{"compound": "ordered MgSn₀.₅Si₀.₅N₂", "space_group": "I4̄2m", "system": "at 8 GPa", "method": "PET-OMat-S (machine-learned potential)", "volume per atom [Å3/atom]": 11.8}
{"compound": "Ta₂Se", "space_group": "P4/nmm", "system": "+1.6% uniaxial strain along [100]", "measured": "unstrained Ta2Se (P4/nmm): volume = 18.67 Å³/atom (diffraction)", "method": "optB88-vdW", "volume per atom [Å3/atom]": 19.5}